[PBE] In3AlGaN2As3(010) surface [Cm, monoclinic], 7.8 Å film: conduction band minimum below the vacuum level = 4.28 eV
[PBEsol] ordered Hf0.5Zr0.5Si, (100)-oriented film, about 11 Å thick (on the ordered crystal's own axes): DOS within ~0.2 eV of EF = 0.503 states/eV per atom
[optB88-vdW] SnGeN2 [Ima2], (010) surface, 3.8 Å film: IP = 5.00 eV
[PBE+D3(BJ)] ε-InSe [P-6m2, hexagonal], free-standing 2D crystal, 3 layers: calculated VBM–CBM gap = 0.82 eV [measured: InSe (P-6m2): optical gap = 1.9 eV (film, 2 layers, 300 K, photoluminescence)]
[PBEsol] LaIr3 [C2/m], neutral Ir-on-La antisite (16-fold site), 36-atom cell: average outward relaxation of the first-neighbor shell around the defect = -0.073 Å, maximum host-atom displacement Δr_max = 0.214 Å
[vdW-DF-cx] GaBNSb(11-20) surface [P3m1, trigonal], 3.4 Å film: IP = 4.66 eV
[LDA] InGaPSb(11-20) surface [P3m1, trigonal], 4.2 Å film (remark: doubtful: it includes the strain energy of another functional's geometry): surface formation energy = 0.53 J/m²
[PET-MAD-S 1.6 (machine-learned potential)] Hf3Ge2(100) surface [P4/mbm, tetragonal], 10.7 Å film: surface formation energy = 2.30 J/m²
[PBE] scheelite-type CaMoO4 [I41/a], N substituting for O, 12.5% N: a-axis lattice constant = 5.304 Å, unit-cell parameter c = 11.66 Å, average distance from the dopant site to its nearest neighbor = 1.839 Å, volume change per atom = 1.317 %
[PBEsol] AgCl [P63mc], (10-10) surface, 14.5 Å film: surface formation energy = 0.01 J/m²
[r2SCAN] YPaO4(110) surface [I41/amd, tetragonal], 5.7 Å film: surface formation energy = 1.45 J/m²
[PBE] ZnSnO3 [C2/m, monoclinic]: calculated minimum direct band gap = 0.700 eV [measured: ZnSnO3 (R-3): optical gap = 3.7 eV (at an unstated temperature, by optical absorption)]
[EAM (force field)] TaW(100) surface [Cmmm, orthorhombic], 11.3 Å film: surface formation energy = 2.65 J/m²
[PET-OMAD-S (machine-learned potential)] Pt2In3Sn [R3m, rhombohedral]: G_Hill = 27.52 GPa, E_VRH = 75.56 GPa, C11 = 136.0 GPa, C12 = 80.53 GPa, C13 = 79.60 GPa, C33 = 139.1 GPa
[HSE06@PBE] HfPtS2Se2 [Pm, monoclinic], free-standing 2D crystal, 2 layers (remark: doubtful): IP = 6.27 eV
[PBE] Cs3KAg2Bi2 [Pm, monoclinic]: K0 = 12 GPa
[PBE] HfTiO4 [Pmc21], (110) surface, 10.7 Å film (remark: doubtful: it includes the strain energy of another functional's geometry): surface formation energy = 0.47 J/m²
[PBE] β-Si3N4, Sb_Si defect, 1 in 12: calculated widest band gap in the vicinity of the Fermi level = 1.857 eV, calculated E_LUMO − E_HOMO = 0.000 eV [measured: undoped Si3N4 (amorphous): band gap = 5.0 eV (298 K)]
[r2SCAN] Al2O3 [R-3, rhombohedral]: E_f = -3.23 eV atom⁻¹ [measured: Al2O3 (α, R-3c): formation enthalpy = -1675.7 kJ/mol]
[PBEsol] hexagonal ZnSe(10-10) surface, 10.4 Å film: surface formation energy = 0.37 J/m² [measured: ZnSe (F-43m): surface energy = 0.6 J/m² ((110) face, fracture energy, fracture experiments)]
[r2SCAN] Si5CGe4(11-20) surface [R3m, rhombohedral], 7.5 Å film (remark: doubtful: it includes the strain energy of another functional's geometry): surface formation energy = 0.94 J/m²
[optB88-vdW] AuTl2 [I4/mcm] (remark: doubtful: it includes the strain energy of another functional's geometry): E_f = -0.01 eV atom⁻¹
[LAK] SnGe3Te4 [Cm], neutral Sn vacancy, 32-atom cell, from the pure elements (remark: doubtful: it includes the strain energy of another functional's geometry): E_f = -0.38 eV
[PBE] FeAl [Pm-3m], Zn substituting for Al, 1 in 16: substitution energy E_sub = 1.09 eV
[HSE06@PBE] In2GaP3(100) surface [Imm2, orthorhombic], 6.0 Å film: calculated VBM–CBM gap = 1.14 eV
[PET-OMAD-S (machine-learned potential)] ZrTiN [Cmmm, orthorhombic]: lowest ω_opt(Γ) (< 0 if imaginary) = 136.3 cm-1
[PBEsol] Ga3AsSb2 [P3m1, trigonal] (remark: doubtful): DOS within ~0.2 eV of EF = 0.034 states/eV per atom
[PBE] TiIrO4 [Cmmm, orthorhombic], Ru_Ir defect, 1 in 4: a-axis lattice constant = 6.491 Å, length of lattice vector b = 6.538 Å, unit-cell parameter c = 3.078 Å, ⟨dNN⟩ (dopant site, 6-fold coordination) = 1.983 Å, volume change per atom = -0.251 %
[PBE] Ga2PAs [P3m1], neutral P vacancy, 36-atom cell: average outward relaxation of the first-neighbor shell around the defect = -0.191 Å, maximum host-atom displacement Δr_max = 0.628 Å
[PBE] Cd3SSeTe(11-20) surface [P3m1, trigonal], 8.7 Å film: calculated minimum direct band gap = 1.447 eV
[PBE+D3(BJ)] GaB3N2P2 [Cm, monoclinic], Si_P defect (3-fold site), 1 in 8: a-axis lattice constant = 11.39 Å, length of lattice vector b = 3.016 Å, unit-cell parameter c = 5.355 Å, ⟨dNN⟩ (dopant site, 3-fold coordination) = 1.932 Å, volume change per atom = 0.284 %
[WC] Si3GeSn2(11-20) surface [P3m1, trigonal], 4.1 Å film, hydrogen-capped: calculated minimum direct band gap = 1.976 eV